Simulation summary

When C_S in monoclinic ZnMg2S3 (Cc, No. 9) is calculated with r2SCAN, against HSE06's band edges, the position of the defect's donor level below E_CBM is 3.17 eV, the acceptor ionization energy is 1.86 eV and the deepest defect energy level (above the VBM or below the CBM, whichever is closer) is 1.86 eV.
We ran r2SCAN meta-GGA on the (010) orthorhombic Pu2Si3 surface (Cmcm, No. 63) and found that its γ_surf is 0.95 J m-2.
When cubic UO3 (Pm-3m, No. 221) is calculated with r2SCAN meta-GGA, the volume per atom is 17.7 Å^3/atom. Experiment gives it a volume of 18.06 Å³/atom (diffraction).
We ran the study of adsorption in HSE06+D4 (starting from r2SCAN's structures) on the (100) cubic Zr4BN3 surface (Pm-3m, No. 221) and found that its ΔE_ads(CO) at the HSE06-D4 level is -1.54 eV.
When the (221) monoclinic Pd6Sr2Ge surface (C2/m, No. 12) is calculated with r2SCAN meta-GGA, the vacuum work function is 3.58 eV.
We ran r2SCAN+rVV10 on eta-Hf3N2 and found that its particle elongation (Gibbs–Wulff construction) is 1.08, its ECS flatness is 1, its area fraction of the dominant facet family in the Wulff shape is 85 %, its area-averaged γ of the equilibrium crystal shape (ECS) is 2.19 J m-2, its 5 nm particle formation energy is -1.414 eV atom⁻¹ and its Wulff shape sphericity Ψ is 0.85.
We ran r2SCAN meta-GGA on trigonal Ho2O2Se (P-3m1, No. 164) and found that its volume per atom is 16.9 Å^3/atom. As measured, it has a volume of 16.98 Å³/atom (diffraction).
When delta′-SrSiO3 is calculated with HSE06 hybrid DFT, the calculated direct band gap is 6.61 eV.
We ran r2SCAN meta-GGA on the (0001) hexagonal Zr5Ge3B surface (P6_3/mcm, No. 193) and found that its γ_surf is 1.87 J m-2.
We ran r2SCAN meta-GGA on orthorhombic NbCu3Te2Se2 (Cmm2, No. 35) and found that its formation energy from the elements is -0.48 eV atom⁻¹.
We ran r2SCAN+rVV10 on monoclinic MgSbS2Cl (C2/m, No. 12) and found that its magnetic moment per atom is 0.00 μ_B/atom.
When orthorhombic V6Si5 (Ibam, No. 72) is calculated with DFT (PBEsol), the mass density is 5.30 g/cc, the energy above the convex hull of competing phases is 17 meV per atom and the DOS at EF is 0.76 per eV per atom. Experimentally, V6Si5 (Ti6Ge5 type, Immm) has a density of 5.09 g/cm³.